DFT results

1. AlB2N2P (100) (space group I-4m2), thickness t = 8.9 Å: DFT-r2SCAN calculated smallest direct gap 1.240 eV
2. TlAlPo2 (101) (space group I4/mcm), thickness t = 10.7 Å: sX-LDA calculated smallest direct gap 1.167 eV
3. TlCdSbBr6 (space group P312), (11-20) surface, 7.1 Å film: HISS calculated smallest direct gap 4.432 eV
4. LaAgOSe (space group P4/nmm), (100) surface, 4.1 Å film: HISS calculated smallest direct gap 2.329 eV
5. ScTeI (space group Pmmn): DFT (LDA) calculated smallest direct gap 0.580 eV
6. AlB2N3 (space group P6_3/mcm), 2D form, 3-layer: DFT (LDA) calculated smallest direct gap 3.197 eV
7. CuI (space group P-3m1): HSE06+D3 calculated smallest direct gap 2.940 eV, mh* (harmonic average over directions) 0.651 m₀; vs observed: CuI (F-43m): hole mass 1.4 m_e (from emission band temperature shift, exciton-electron collision emission); CuI (zincblende, F-43m): band gap 3.1 eV
8. barium gold antimonide (Ba2AuSb), thin film exposing the (110) face, thickness ≈ 12 Å, indices referred to the ordered cell, Bi substituted for the outermost Sb: sX-LDA calculated smallest direct gap 0.660 eV
9. B1 SrS (001), thickness t = 9.0 Å: DFT-r2SCAN calculated smallest direct gap 3.011 eV; vs observed: bulk SrS (NaCl structure, Fm-3m): smallest direct gap 4.83 eV (2 K, at X)
10. Cd2Zn2S3Te (space group R3m), (11-20) surface, 4.0 Å film: N12-SX calculated smallest direct gap 3.421 eV
11. InAlAsSb (space group Pmn21), (110) surface, 11.2 Å film: DFT-PBEsol calculated smallest direct gap 1.005 eV
12. ordered HfPtS1.5Se2.5 (space group Cm), 2D form, number of layers: 1: HSE06+D3 calculated smallest direct gap 1.602 eV
13. ordered Mg0.25Cd0.5Zn0.25S (11-20) (space group R3m), thickness t = 8.0 Å: HISS calculated smallest direct gap 3.626 eV
14. calcium tin telluride (CaSn2Te3) (space group P-3m1), (11-20) surface plane, thickness t = 11.1 Å: DFT-HSE06 calculated smallest direct gap 0.772 eV
15. HfSn4SSe9 (space group Cm), 2D form, 2-layer: rVV10 calculated smallest direct gap 0.429 eV
16. hexagonal diamond Si (space group P63/mmc), (10-11) surface, 13.2 Å film, hydrogen-capped: DFT (LDA) calculated smallest direct gap 0.894 eV; vs observed: bulk Si (Fd-3m): smallest direct gap 3.29 eV (single crystal, 300 K, low-field Schottky-barrier electroreflectance)